First-principles data

crystal & space group & system & functional & remark & result & experimental value \\
\hline
Co2ZrSnH6 & Amm2 & - & DFT-PBEsol & - & cell length a 4.494 Å; unit cell dimension b 3.390 Å; unit cell dimension c 11.09 Å; volumetric mass density 6.564 g/cm^3; mean nearest-neighbour distance 1.719 Å; shortest bond length from H to its first coordination sphere 1.547 Å & - \\
niobium arsenide & P6_3/mmc & - & PET-OMAD-S (machine-learned potential) & - & volume 17.3 Å3/atom & NbAs (I41md): volume = 17.39 Å³/atom (diffraction) \\
VWO5 & I4mm & - & DFT-PBEsol & - & E_f -2.15 eV per atom & - \\
Sn3HfF10 & Pmmm & at 3 GPa & DFT-PBE & - & longest center-to-vertex distance in the Hf coordination polyhedron 2.187 Å; volumetric strain -3.617 % & - \\
TiMo3Se8 & Imm2 & - & r2SCAN+rVV10 & - & volume 21.0 Å3/atom & - \\
hcp Hf & P63/mmc & - & DFT-PBEsol & - & frequency of the lowest Γ-point optical mode (negative values denote imaginary frequencies) 77.98 cm⁻¹ & - \\
CoFe2Pt & P4/mmm & - & DFT-PBE & not the ground state & DOS within ~0.4 eV of E_F 1.101 states/eV per atom; highest spin moment of any atom 2.640 Bohr magnetons & - \\
Li2GeMoO6 & R-3 & at 8 GPa & DFT (r2SCAN) & doubtful & average electron effective mass 1.58 mₑ & - \\
Na2Li3F5 & I4/mmm & -1.5% biaxial strain in the (001) plane & DFT-PBEsol & - & ε_⊥ (normal to the (001) plane) 0.794 % & - \\
stannite-type copper cobalt tin selenide & - & - & DFT-PBEsol & - & DOS within ~0.2 eV of E_F 0.506 states/eV per atom; spin polarization near the Fermi level -38.28 %; highest spin moment of any atom 1.763 Bohr magnetons & - \\
ScGaO3 & R32 & ordered R32 structure with 12% unlike-atom pairs & MACE-MPA-0 (machine-learned potential) & - & E_f -2.80 eV per atom & - \\
CaIn2Si2 & P4mm & +1% uniaxial deformation along [001] & DFT-PBEsol & - & volume 27.2 Å3/atom & - \\